Calculated properties

crystal	symmetry	system	functional	remark	result	lab value
NbSe2F	P4/mmm, No. 123	-	SevenNet-l3i5 (machine-learned potential)	-	modulus of rigidity (Hill average) 22.84 GPa; VRH Young's modulus 62.22 GPa; relative energy E_rel (reference: Amm2 structure) 29.57 meV atom⁻¹; isotropic Poisson ratio (VRH) 0.362; polycrystalline P-wave velocity 4.991 km/s; transverse acoustic velocity v_T in polycrystalline form 2.319 km/s	-
Ti2TaCo3	P4/mmm	-	SevenNet-l3i5 (machine-learned potential)	-	modulus of rigidity (Hill average) 17.78 GPa; VRH Young's modulus 51.50 GPa; elastic tensor component C11 181.3 GPa; elastic tensor component C12 161.3 GPa; elastic tensor component C13 156.3 GPa; elastic tensor component C33 187.0 GPa	-
VCrN2 (vanadium chromium nitride)	Pmm2, No. 25	-	PET-OMat-S (machine-learned potential)	-	modulus of rigidity (Hill average) 246.3 GPa; VRH Young's modulus 607.7 GPa; isotropic Poisson ratio (VRH) 0.234; polycrystalline P-wave velocity 10.39 km/s; transverse acoustic velocity v_T in polycrystalline form 6.127 km/s; Debye temperature Θ_D from the average sound velocity 998.9 K	-
W2MoO9 (tungsten molybdenum oxide)	P-3m1, No. 164	-	MACE-MPA-0 (machine-learned potential)	-	modulus of rigidity (Hill average) 109.9 GPa; VRH Young's modulus 278.6 GPa; elastic tensor component C11 340.4 GPa; elastic tensor component C12 100.0 GPa; elastic tensor component C13 158.5 GPa; elastic tensor component C33 282.1 GPa	-
moissanite-6H (SiC)	-	initial structure: P63mc	PET-OMAD-S (machine-learned potential)	-	modulus of rigidity (Hill average) 175.8 GPa; VRH Young's modulus 413.6 GPa; elastic tensor component C11 468.9 GPa; elastic tensor component C12 113.5 GPa; elastic tensor component C13 56.69 GPa; elastic tensor component C33 524.1 GPa	shear modulus 183 GPa (α (mainly 6H), ceramic, pressureless sintered with B, residual graphite, density 3.163 g/cm3, ultrasonic wave speeds), Young's modulus 470 GPa (6H, single crystal, 298 K, indentation on basal plane; platelets with minor 4H, indentation elastic recovery), C11 501 GPa (6H), C12 111 GPa (6-layer polytype, single crystal, 300 K), C13 52 GPa (6H), C33 565 GPa (6H, single crystal)
ordered IrNiGe0.5Si0.5	P3m1, No. 156	-	PET-OMat-S (machine-learned potential)	-	modulus of rigidity (Hill average) 19.54 GPa; VRH Young's modulus 56.56 GPa; elastic tensor component C11 299.5 GPa; elastic tensor component C12 231.0 GPa; elastic tensor component C13 147.2 GPa; elastic tensor component C33 155.5 GPa	-
MgSnN2 (magnesium tin nitride)	P3m1, No. 156	-	MACE-MPA-0 (machine-learned potential)	-	modulus of rigidity (Hill average) 53.39 GPa; VRH Young's modulus 138.9 GPa; elastic tensor component C11 201.4 GPa; elastic tensor component C12 98.29 GPa; elastic tensor component C13 68.04 GPa; elastic tensor component C33 181.7 GPa	-
ZrTi2TaSi8 (zirconium titanium tantalum silicide)	C222, No. 21	-	PET-OMat-S (machine-learned potential)	-	modulus of rigidity (Hill average) 102.1 GPa; VRH Young's modulus 246.8 GPa; isotropic Poisson ratio (VRH) 0.208; polycrystalline P-wave velocity 7.111 km/s; transverse acoustic velocity v_T in polycrystalline form 4.316 km/s; Debye temperature Θ_D from the average sound velocity 576.3 K	-
TaRu3O8 (tantalum ruthenium oxide)	Cmmm, No. 65	-	GFN1-xTB (tight binding)	doubtful: it relaxed to a cell whose proportions differ from the given one's by over 8%	modulus of rigidity (Hill average) 67.26 GPa; VRH Young's modulus 176.6 GPa	-
LaMg2Te3F	P-6m2, No. 187	-	PET-MAD-S 1.6 (machine-learned potential)	-	modulus of rigidity (Hill average) 30.26 GPa; VRH Young's modulus 76.98 GPa; elastic tensor component C11 108.7 GPa; elastic tensor component C12 45.61 GPa; elastic tensor component C13 26.92 GPa; elastic tensor component C33 94.59 GPa	-
ZnSnO3 (zinc tin oxide)	R-3, No. 148	cell parameters taken from ZnGeO3	rigid-ion Morse (force field)	-	modulus of rigidity (Hill average) 108.5 GPa; VRH Young's modulus 292.9 GPa; elastic tensor component C11 477.7 GPa; elastic tensor component C12 280.8 GPa; elastic tensor component C13 244.3 GPa; elastic tensor component C33 439.7 GPa	-
FeBiCl (iron bismuth chloride)	Pmn21, No. 31	-	SevenNet-l3i5 (machine-learned potential)	-	modulus of rigidity (Hill average) 13.43 GPa; VRH Young's modulus 36.41 GPa	-
beta-Y2Si2O7	-	-	PBE	-	modulus of rigidity (Hill average) 59.81 GPa; VRH Young's modulus 156.8 GPa; relative energy E_rel (reference: P21/m structure) -10.01 meV atom⁻¹; isotropic Poisson ratio (VRH) 0.311; polycrystalline P-wave velocity 7.455 km/s	shear modulus 65 GPa, Young's modulus 188 GPa (beta (type C), ceramic, 300 K, nanoindentation), Poisson's ratio 0.32
YGaN2 (yttrium gallium nitride)	P4/mmm, No. 123	-	PET-MAD-S 1.6 (machine-learned potential)	-	modulus of rigidity (Hill average) 119.4 GPa; VRH Young's modulus 292.9 GPa; elastic tensor component C11 348.8 GPa; elastic tensor component C12 89.37 GPa; elastic tensor component C13 96.36 GPa; elastic tensor component C33 346.4 GPa	-
intermetallic LiBaBi	P-6m2, No. 187	-	PET-MAD-S 1.6 (machine-learned potential)	-	modulus of rigidity (Hill average) 19.42 GPa; VRH Young's modulus 46.06 GPa; elastic tensor component C11 55.47 GPa; elastic tensor component C12 11.68 GPa; elastic tensor component C13 8.66 GPa; elastic tensor component C33 51.44 GPa	-
intermetallic Co5AgNi4	P3m1, No. 156	-	PET-OMat-S (machine-learned potential)	-	modulus of rigidity (Hill average) 73.85 GPa; VRH Young's modulus 194.7 GPa; elastic tensor component C11 303.5 GPa; elastic tensor component C12 144.0 GPa; elastic tensor component C13 99.97 GPa; elastic tensor component C33 316.0 GPa	-